When antifluorite lithium telluride (space group Fm-3m, cubic) is calculated with r²SCANh, the calculated VBM–CBM gap is 3.40 eV.
We ran HSE06 on Al2BP3 (space group P3m1) and found that its calculated VBM–CBM gap is 1.66 eV.
When AlN2Ta (space group P3m1, trigonal) is calculated with GGA-PBEsol, the calculated VBM–CBM gap is 0.00 eV.
Experimentally, LiZnAs (F-43m) has a band gap of 1.5 eV (direct). When half-Heusler LiZnAs (space group F-43m) is calculated with GGA-PBEsol, the calculated VBM–CBM gap is 0.65 eV.
We ran PBE0 on Se4Tl3V (space group I-43m, cubic) and found that its calculated VBM–CBM gap is 3.05 eV.
As measured, NaCl (Fm-3m) at ambient pressure has a band gap of 8.8 eV (single crystal, approximate, from Wannier-Mott exciton series limit). When rock-salt NaCl (space group Fm-3m) (at 2 GPa) is calculated with HSE06@PBE, the calculated VBM–CBM gap is 6.78 eV.
We ran HSE06@PBE on Al2AsP (space group P-4m2, tetragonal) (+2% biaxial strain in the (001) plane) and found that its calculated VBM–CBM gap is 1.91 eV.
When C2SiW (space group P3m1, trigonal) is calculated with r²SCAN+SOC, the calculated VBM–CBM gap is 0.00 eV.
We ran r²SCAN on Cd2SSe2Sn (space group I4mm, tetragonal) (on the lattice of Pb2SnSSe2) and found that its calculated VBM–CBM gap is 0.00 eV.
When antifluorite lithium selenide (space group Fm-3m, cubic) (-0.8% uniaxial strain along [001]) is calculated with HSE06@PBE, the calculated VBM–CBM gap is 3.73 eV.
Experimentally, Pd2SnY (Fm-3m) has a band gap of 0 eV (D0_3 (BiF3 type), a metal, no gap). When Heusler Pd2SnY is calculated with revTPSS, the calculated VBM–CBM gap is 0.00 eV.
When unstrained NaO2Rh (R-3m) is measured, the band gap is 1.8 eV (298 K, UV-vis diffuse reflectance). We ran GGA-PBEsol on O3-NaO2Rh (space group R-3m, rhombohedral) (+3% biaxial strain in the (11-20) plane, other dimensions held) and found that its calculated VBM–CBM gap is 0.96 eV.
We ran GGA-PBEsol on AlBPSb (space group P3m1) (at 9 GPa) and found that its calculated VBM–CBM gap is 0.41 eV.
When Na2O (space group Fm-3m) (at 15 GPa) is calculated with PBE+D3(BJ), the calculated VBM–CBM gap is 2.95 eV.
Experiment gives unstrained NbC (NaCl type, Fm-3m) a band gap of 0 eV (a metal, no gap). We ran GGA-PBEsol on rocksalt niobium monocarbide (+1.6% biaxial strain in the (001) plane, other dimensions held) and found that its calculated VBM–CBM gap is 0.00 eV.
Measurements on unstrained PdTe2 (C6, P-3m1) find a band gap of 0 eV (a metal, no gap). When palladium ditelluride (space group P-3m1, trigonal) (-4.5% uniaxial strain along [11-20], other dimensions held) is calculated with r²SCAN, the calculated VBM–CBM gap is 0.00 eV.
When VCoSi (space group F-43m) is calculated with GGA-PBEsol, the calculated VBM–CBM gap is 0.55 eV.
When beryllium carbide (space group Fm-3m, cubic) (-0.8% uniaxial strain along [111]) is calculated with optB86b-vdW, the calculated VBM–CBM gap is 1.22 eV.
We ran PBE0 on Al2PSb (space group P-4m2, tetragonal) and found that its calculated VBM–CBM gap is 1.87 eV.
In the lab, unstrained NSbSr3 (Pm-3m) shows a band gap of 1.15 eV (powder, diffuse reflectance). We ran HSE06 on inverse perovskite NSbSr3 (+1.6% biaxial strain in the (111) plane) and found that its calculated VBM–CBM gap is 0.93 eV.
When Pd2Si2Sr (space group I4/mmm, tetragonal) is calculated with rSCAN, the calculated VBM–CBM gap is 0.00 eV.
As measured, LiF (Fm-3m) has a band gap of 13.6 eV (direct). When lithium fluoride (space group Fm-3m, cubic) is calculated with HSE06@PBE, the calculated VBM–CBM gap is 11.44 eV.
When GeHfNi (space group F-43m, cubic) is calculated with LDA, the calculated VBM–CBM gap is 0.64 eV.
When BeS2Zn (space group R3m, rhombohedral) (+1% uniaxial strain along [0001]) is calculated with GGA-PBEsol, the calculated VBM–CBM gap is 2.64 eV.